Compound; Space group; System; measured; Theory; Remark; Result
Li3Hg2SbO6; C2/m; -; -; LDA; -; electron effective mass 0.31 m_e
RuFe2Pd; P4/mmm; -; -; PBEsol; not the ground state; "N(E) within ~0.2 eV of EF 1.585 states/eV per atom; spin polarisation of the electronic states near the Fermi level -26.47 %; largest on-site spin moment 2.789 μB"
wurtzite CuI; P63mc; +3% uniaxial strain along [0001]; unstrained CuI (γ, zincblende, F-43m): band gap 3.12 eV (0 K, direct); GFN1-xTB (tight binding); -; calculated bandgap 2.61 eV
rhombohedral barium titanate; -; (10-10) in-plane biaxial strain of +1.6%; unstrained BaTiO3 (R3m): volume 12.85 Å³/atom (diffraction); CHGNet 0.3.0+D3(BJ) (machine-learned potential); -; average volume per atom 13.4 Å³ per atom